[PET-OMat-S (machine-learned potential)] Co3LiC (Pm-3m, #221): volume = 10 Å³/atom
[rev-vdW-DF2] antimony trioxide (Sb2O3) (Fd-3m, #227), biaxially strained by -0.5% in the (001) plane: volume = 17 Å³/atom [expt.: unstrained Sb2O3 (Fd-3m): volume 17.10 Å³/atom (diffraction)]
[PBE+SOC] zirconium silicate (ZrSiO4) (F-43m, #216), P = 5 GPa: volume = 23 Å³/atom [expt.: ZrSiO4 (I41/amd) at ambient pressure: volume 10.86 Å³/atom (diffraction)]
[PBEsol] ordered GaAs0.5Sb0.5 (R3m, #160): volume = 26 Å³/atom
[r2SCAN] zincblende gallium arsenide, biaxially strained by +2% in the (001) plane: volume = 23 Å³/atom [expt.: unstrained GaAs (F-43m): volume 22.59 Å³/atom (diffraction)]
[PET-OMAD-S (machine-learned potential)] ordered Sn0.5Si1.5GeC (Amm2, #38): volume = 16 Å³/atom
[PBEsol] PbSn4Ge3 (Pm, #6): volume = 31 Å³/atom
[r2SCAN] cubic perovskite cesium tin iodide, -1.6% [001] uniaxial strain: volume = 48 Å³/atom [expt.: unstrained CsSnI3 (Pnma): volume 43.59 Å³/atom (300 K, diffraction)]